Calculated properties

Compound & Symmetry & System & experiment & Theory & Result \\
\hline
ordered In0.8Ga0.2As0.6Sb0.4 & #160 & under 6 GPa & - & PET-OMat-S (machine-learned potential) & average volume per atom 28.0 Å³ per atom \\
In3AlP4 & I-42m & -2.4% biaxial strain in the (100) plane & In3AlP4 (alloy, P63mc): band gap 2.05 eV (nanostructure, 300 K, cathodoluminescence) & HISS+SOC & computed min. direct gap 2.447 eV \\